Crystal & Space group & System & Method & Result & experimental value \\
\hline
monoclinic C$_{3}$HClO$_{3}$ & P2$_{1}$/c & - & r2SCAN+D3(BJ) & average distance from the O site to its first coordination shell 1.336 angstrom & - \\
Ga4NAs3 & Cm & +1.5% shear strain between [010] and [100] & MS0 & DOS near E$_{F}$ (about ±0.2 eV) 0.034 states/eV per atom & - \\
monoclinic C$_{4}$H$_{5}$ClN$_{2}$O$_{4}$ & P2$_{1}$/c & - & HSE06+D3 & cell volume per atom 10 Å3/atom & volume 10.63 Å³/atom (294 K, diffraction) \\
monoclinic ordered RbTe$_{0.75}$Se$_{0.25}$ & Pm & - & PET-OMat-S (machine-learned potential) & formation energy -0.8 eV/atom & - \\